Simulation summary

Ba2ZnO2ClBr (space group I4mm); HSE06; computed lowest direct bandgap 4.196 eV
cubic PdTl2F6 (space group Fm-3m), -0.75% axial strain in the [110] direction; mBJ; computed lowest direct bandgap 2.442 eV
tetragonal TlAlPAs (space group P-4m2); HSE06; computed lowest direct bandgap 0.867 eV
orthorhombic YLuO3 (space group Pnma), +4.5% (001) biaxial strain, out-of-plane dimension fixed; v2-sregTM; computed lowest direct bandgap 3.986 eV
trigonal AlBN2 (space group P3m1), sheared by +2.25% between the [11-20] and [1-100] axes; HSE06; computed lowest direct bandgap 6.425 eV
CsRbLi2SnSe4 (space group P2); HSE06; computed lowest direct bandgap 2.909 eV
monoclinic Cu2ZnCdV2O8 (space group C2/m), +1.5% (001) biaxial strain; LDA; computed lowest direct bandgap 1.299 eV
orthorhombic PtGeSe (space group Pca2_1); HSE06; computed lowest direct bandgap 1.477 eV
rhombohedral NaScS2 (space group R3m); r2SCAN; computed lowest direct bandgap 2.832 eV
rhombohedral ScGa2Al2N5 (space group R3m), +1% (0001) biaxial strain; PBEsol; computed lowest direct bandgap 2.494 eV
tetragonal BaSc2ZnSe5 (space group I4/mcm); HISS; computed lowest direct bandgap 1.105 eV
cubic NaSrAlH6 (space group F-43m); LDA (VWN); computed lowest direct bandgap 2.188 eV
orthorhombic silicon(IV) selenide (space group Ibam), at 8 gigapascals; r2SCAN+D3(BJ); computed lowest direct bandgap 2.012 eV
LiCuSc2Se4 (space group I-42m); HSE12; computed lowest direct bandgap 3.027 eV
orthorhombic Na2CuAs (space group Cmcm), -1% axial strain in the [001] direction; r2SCANh; computed lowest direct bandgap 1.528 eV; energy relative to the unstrained structure 0.346 meV/atom; stress along the uniaxial loading direction (positive for tension) -0.542 GPa
trigonal HfPtTi2S8 (space group P3m1); r2SCAN+rVV10; computed lowest direct bandgap 0.601 eV
trigonal LuHfNbO6 (space group P-31c); r2SCAN; computed lowest direct bandgap 4.071 eV
tetragonal Sc3O4Br (space group P4/mmm); optB86b-vdW; computed lowest direct bandgap 1.596 eV
Na2AgPO4 (space group I-42m); HSE06; computed lowest direct bandgap 4.437 eV
orthorhombic HfZr2TiO8 (space group Cmm2); evGW0@r2SCAN; computed lowest direct bandgap 4.970 eV
triclinic MgBeSn2P2As2 (space group P1), +3% (001) biaxial strain, out-of-plane dimension fixed; DD-r2SCANH; computed lowest direct bandgap 1.408 eV
rhombohedral potassium metaniobate, +1.5% axial strain in the [1-100] direction; HSEsol; computed lowest direct bandgap 4.318 eV
rhombohedral MgZnO2 (space group R-3m); r2SCAN0; computed lowest direct bandgap 6.068 eV [measured: MgZnO2 (alloy, P63mc): band gap = 4.5 eV (film)]
BiVO4 (space group C2/m); HSE06; computed lowest direct bandgap 3.977 eV
tetragonal GeSi7 (space group P-4m2), -1.5% axial strain in the [001] direction; HSE06; computed lowest direct bandgap 1.062 eV
In2Al3P5 (space group I-4m2), at 3 GPa; WC; computed lowest direct bandgap 1.271 eV
rutile-type ZrO2 (space group P42/mnm), +1% biaxial strain in the (001) plane; WC; computed lowest direct bandgap 3.534 eV [measured: unstrained ZrO2 (monoclinic, P21/c): smallest direct gap = 5.3 eV (electron energy loss spectroscopy)]
orthorhombic In3GaP3As (space group Amm2); HSE06; computed lowest direct bandgap 1.187 eV
orthorhombic GeSiO4 (space group P222_1); DD-PBE0; computed lowest direct bandgap 9.194 eV
cristobalite-type boron orthophosphate (space group I-4), at 4 gigapascals; LDA; computed lowest direct bandgap 8.261 eV
AgLi2PS4 (space group I-42m); HSE06; computed lowest direct bandgap 3.755 eV
orthorhombic indium orthotantalate (space group Cmmm), sheared by +1.5% between the [010] and [100] axes; HSE06; computed lowest direct bandgap 4.148 eV